HSE run on Co8Cu (I4/mmm), (001) surface, 5.2 Å film (remark: doubtful: the cells may be in different spin or electronic states, so their differences needn't come from the stated change) finished: density of states within about 0.2 eV of the Fermi level = 0.177 states/eV per atom, spin polarisation near the Fermi level = 56.26 %, largest spin moment on one atom = 2.245 μB
PET-MAD-S 1.6 (machine-learned potential) run on Ba2Sr2Au4As3P (#5) finished: formation energy = -1.0 eV/atom
HSE run on LiO (C2/m), Mg substituting for Li, 1 in 24 finished: calculated widest gap near the Fermi level = 3.182 eV, calculated gap between filled and empty levels = 3.182 eV, net spin moment of the cell = 1 μB, largest spin moment on one atom = 0.496 μB [observed: undoped LiO (P63/mmc): optical gap 3.0 eV (powder, 295 K, UV/Vis diffuse reflectance)]
r2SCAN+SOC run on Au5Cu (10-10) surface (#189), 8.5 Å thick finished: work function = 5.0 eV
HSE run on Sc5TiAs6 (C2/m), neutral As vacancy (site 1 of 2), 36-atom cell finished: density of states within about 0.4 eV of the Fermi level = 0.272 states/eV per atom
r2SCAN+D3(BJ) run on Zn2GaMg (#2) finished: volume = 16 Å³/atom
N12 run on Hf2IrAl3 (10-10) surface (#194), 13.5 Å thick finished: density of states within about 0.2 eV of the Fermi level = 0.907 states/eV per atom
r2SCAN+D3(BJ) run on 1T-NbS2, vanadium dopant on a Nb site, 1-in-9 replacement (remark: doubtful) finished: net spin moment of the cell = 2.191 μB